Calculated properties

Mg2SiO4 (Fd-3m)
functional: r2SCAN meta-GGA
r²SCAN energy gap without spin-orbit interaction: 5.96 eV
experiment: Mg2SiO4 (forsterite, Pnma): band gap = 8.8 eV

Zr3TaCr8 (R3m)
functional: r2SCAN meta-GGA
ΔE_f: 0.1 eV atom⁻¹

Eu4B4O11F2 (C2/c)
functional: r2SCAN meta-GGA
stiffness coefficient c11: 238 GPa
stiffness coefficient c12: 80.6 GPa
stiffness coefficient c13: 83.7 GPa
stiffness coefficient c22: 238 GPa
stiffness coefficient c23: 113 GPa
stiffness coefficient c33: 252 GPa

Sr6InAl2 (Immm)
functional: r2SCAN meta-GGA
maximum ρλ over the transport axes: 86.4 ×10⁻¹⁶ Ω m²
degree of spin polarization of the current: 39 %

V2O3F3 (P1)
functional: r2SCAN+U
ΔE_f: -2.7 eV atom⁻¹

Zr3TeCl7 (P3m1)
functional: r2SCAN+rVV10
in-plane (ab) electron effective mass: 21 m_0
effective electron mass in the c direction: 4.9 m_0

V6Ge2P (P-62m)
functional: r2SCAN meta-GGA
ΔE_f: -0.5 eV atom⁻¹

CdSb (Pbca)
functional: r2SCAN+rVV10 shifted to the HSE06 gap
n_a(589 nm): 7.12
real part of the refractive index for E ∥ b at 589 nm: 5.05
n (E ∥ c, λ = 589 nm): 4.82
experiment: refractive index = 4.5 (at 3000 nm, least principal value, quoted from Zavetova), refractive index = 4.56 (single crystal, along c, polarised mid-infrared interference fringes)